Computed values

Calculations on HfGeO<sub>4</sub> (Cmmm) (-1.2% equibiaxial strain in (100)) with hybrid DFT (HSE06) yield a volume of 10.7 Å³ per atom. Measurements on unstrained HfGeO4 (I41/a) find a volume of 10.34 Å³/atom (diffraction). With optPBE-vdW, we obtain for Cd<sub>5</sub>Zn<sub>2</sub>Se<sub>7</sub> (R3m) (+1.5% biaxial strain parallel to (0001), zero out-of-plane strain) a calculated smallest direct gap of 0.491 eV. Calculations on WO<sub>3</sub> (R-3c) with evGW0@r2SCAN yield a calculated band gap of 1.76 eV. When WO3 (phase not stated) is measured, the band gap is 2.6 eV (direct). With hybrid DFT (HSE06), we obtain for Mg2Pb3S3Se2 (R-3m) a calculated smallest direct gap of 1.415 eV and a median energy of the optical transitions of 4.218 eV. Calculations on TiCo<sub>2</sub>PtAl<sub>2</sub> (Amm2) with PET-OMat-S (machine-learned potential) yield a formation energy of -0.68 eV per atom. With PET-OMat-S (machine-learned potential), we obtain for YLuBi<sub>2</sub> (P4/mmm) a formation energy of -0.78 eV per atom. With DFT (LDA), we obtain for Ba<sub>2</sub>MnB<sub>2</sub>O<sub>6</sub> (R-3m) (remark: not the ground state) a largest spin moment on one atom of 4.321 μB, a magnetocrystalline anisotropy (positive for an easy axis) of 0.006 meV/atom, a magnetocrystalline anisotropy per volume (positive for an easy axis) of 0.076 MJ/m³ and an orbital moment of the most magnetic element of 0.005 μB. Calculations on CoIn<sub>2</sub>GeO<sub>6</sub> (R3) with CHGNet 0.3.0 (machine-learned potential) yield a lowest optical phonon at the zone centre (negative if imaginary) of 77.43 cm⁻¹. With hybrid DFT (HSE06), we obtain for MnRuPtGa (R3m) a calculated band gap of 0.00 eV. Calculations on CuMnO<sub>2</sub> (P-1) (uniaxial strain ε = +0.5% along [100]) with PET-OMat-S (machine-learned potential) yield a volume of 12.2 Å³ per atom. Measurements on unstrained CuMnO2 (C2/m) find a volume of 11.38 Å³/atom (diffraction). Calculations on BaRhCoSnSi (Imm2) (on the lattice of SrRhCoSnSi) with DFT (r2SCAN) yield a density of states within about 0.2 eV of the Fermi level of 0.399 states/eV per atom. With DFT (LDA), we obtain for Ge<sub>3</sub>Sb<sub>2</sub>Se<sub>2</sub>Te<sub>4</sub> (R3m) a density of states within about 0.4 eV of the Fermi level of 0.243 states/eV per atom. Calculations on vacancy-ordered double perovskite Rb2SeBr6 (Fm-3m) (at 8 GPa) with mTASK yield a mean electron effective mass of 0.28 electron masses. Calculations on BaCaZnS<sub>3</sub> (Cmcm) with PET-MAD-S 1.6 (machine-learned potential) (remark: without LO-TO splitting) yield a highest zone-center phonon frequency of 319 cm⁻¹. With PET-OMAD-S (machine-learned potential), we obtain for CaLaAuZn (F-43m) a formation energy of -0.57 eV per atom. With DFT-PBEsol, we obtain for YCu<sub>2</sub>O<sub>4</sub> (I4<sub>1</sub>/a) a density of states within about 0.4 eV of the Fermi level of 0.397 states/eV per atom, a spin polarisation near the Fermi level of 23.92 % and a largest spin moment on one atom of 0.229 μB. With DFT-PBEsol, we obtain for MnPtCo<sub>3</sub>Ni<sub>3</sub> (Amm2) (+1.5% equibiaxial strain in (010)) a density of states within about 0.2 eV of the Fermi level of 1.151 states/eV per atom, a spin polarisation near the Fermi level of -33.23 %, a largest spin moment on one atom of 2.961 μB, an energy relative to the unstrained cell of 2.731 meV/atom and a mean in-plane stress, positive in tension of 2.859 GPa. Calculations on Ti4AlGeC2 (P-6m2) with DFT (r2SCAN) yield a volume of 13.6 Å³ per atom. Calculations on 3R-Lu<sub>2</sub>CCl<sub>2</sub> (uniaxial strain ε = +2% along [1-100]) with revPBE0 yield a calculated band gap of 2.46 eV. With OFR2, we obtain for 1T-TaS2 (P-3m1) (-1% uniaxial strain along [11-20]) a density of states within about 0.2 eV of the Fermi level of 0.511 states/eV per atom and a mean Fermi velocity of 5.180 10⁵ m/s. With hybrid DFT (HSE06), we obtain for SrCa<sub>2</sub>TeN<sub>4</sub> (Pmn2<sub>1</sub>) a volume of 18.3 Å³ per atom. With hybrid DFT (HSE06), we obtain for Ca<sub>2</sub>Ti<sub>2</sub>S<sub>3</sub>O<sub>3</sub> (Fmm2) a calculated band gap of 1.33 eV. Calculations on GaSbSe (Cm) (at 2 GPa) with GLLB-SC yield a mean electron effective mass of 0.55 electron masses. With DFT-PBEsol, we obtain for Ba2FePbO6 (Fm-3m) (at 12 GPa) (remark: not the ground state) a density of states within about 0.2 eV of the Fermi level of 0.288 states/eV per atom, a spin polarisation near the Fermi level of -70.33 % and a largest spin moment on one atom of 2.532 μB.